## α-bismuth niobate
HSE06@PBE results
calculated band-gap energy: 4.45 eV
expt.: band gap = 3.08 eV (powder, diffuse reflectance)

## Hf2ZrTiN4 [P2/m], -2% biaxial strain in the (100) plane
MACE-MPA-0 (machine-learned potential) results
cell volume per atom: 11.1 A^3/atom

## Ca₃Co₂Si₄O₁₄ [Cm]
PBE+U results
net magnetic moment μ: 0.00 Bohr magnetons per atom

## high quartz (silicon dioxide), +2.25% shear strain between [1-100] and [11-20]
r2SCAN results
calculated Eg^dir: 6.433 eV
expt.: unstrained SiO2 (P42/mnm): optical gap = 8.75 eV (single crystal, 290 K, optical absorption threshold)

## CdI2-type magnesium bromide [P3̄m1], -0.5% biaxial strain in the (0001) plane
LDA results
strain energy: 0.293 meV/atom
average in-plane stress (tensile positive): -0.381 GPa

## LiCuCl₂ [R3̄m]
PBE results
electron effective mass m*: 0.39 m_0

## SrFe2PbO6 [P4/mmm], at 2 GPa
LDA results
length of lattice vector a: 3.752 angstrom
c: 7.502 angstrom
density: 7.901 g cm⁻³
mean NN distance: 2.026 angstrom
minimum first-shell coordination distance d_min of Sr: 2.637 angstrom
longest Sr bond length in the first coordination shell: 2.653 angstrom

## PbF₄ (lead tetrafluoride) [I4/mmm]
vdW-DF-cx results
calculated Eg^dir: 1.545 eV

## ordered WSe₀.₅Te₁.₅ [Pm]
r²SCAN+D3(BJ) results
density: 9.226 g cm⁻³
mean NN distance: 2.673 angstrom
length of lattice vector a: 6.191 angstrom
lattice parameter b: 3.443 angstrom
angle β between the conventional lattice vectors a and c: 93.21 deg
avg. NN distance at the W site (8 neighbors): 2.746 angstrom

## RhS2 [Pnnm]
PBEsol results
near-Fermi-level density of states (DOS, window half-width ≈ 0.2 eV): 0.712 states/eV per atom

## Ba₂TiTaO₆ [P4/mmm]
PW91 results
enthalpy of formation: -3.19 eV/atom

## C (carbon), 2D sheet, -3% uniaxial strain along a shortest lattice vector
GFN1-xTB (tight binding) results
lowest zone-center optical phonon frequency (negative if imaginary): 752.5 cm^-1

## KTiO₃ [P4mm]
PBEsol results
calculated band-gap energy: 0.00 eV

## TiMo₄Cr₃N₈ [P3m1]
MACE-MPA-0 (machine-learned potential) results
cell volume per atom: 9.4 A^3/atom

## Nb₂CuAl [Pmmm], +2% biaxial strain in the (001) plane, other dimensions held
r2SCAN results
lowest zone-center optical phonon frequency (negative if imaginary): 104.3 cm^-1

## ordered Cd₀.₅Hg₀.₅Se [R3m], -2% biaxial strain in the (0001) plane
PBE+D3(BJ) results
cell volume per atom: 28.5 A^3/atom

## InGaCdO₄ [R3m], +6.75% shear strain between [1-100] and [11-20]
PBE results
strain energy: 7.697 meV/atom
σ_shear: 2.736 GPa

## La₂NiSiS₆ [P4/mmm]
MACE-MPA-0 (machine-learned potential) results
lowest zone-center optical phonon frequency (negative if imaginary): -119.8 cm^-1

## Na2MgSiO4 [C2221]
r2SCAN results
harmonic average of the effective mass of holes over crystal directions: 3.208 m_0

## HfVO₄ [Pmn2₁]
SCAN results
remark: doubtful
harmonic average of the effective mass of holes over crystal directions: 3.784 m_0

## Co3PtSi8 [Cmmm], at 4 GPa
PET-OMAD-S (machine-learned potential) results
cell volume per atom: 12.9 A^3/atom

## GaBP₂ [R3m]
LDA results
Debye temperature derived from elastic moduli: 616.5 K

## C15 CaNi₂ [Fd3̄m], -1.2% biaxial strain in the (001) plane
LDA results
cell volume per atom: 13.9 A^3/atom

## cubic barium tin oxide [Pm3̄m]
PBE+SOC results
cell volume per atom: 14.7 A^3/atom
expt.: volume = 13.87 Å³/atom (diffraction)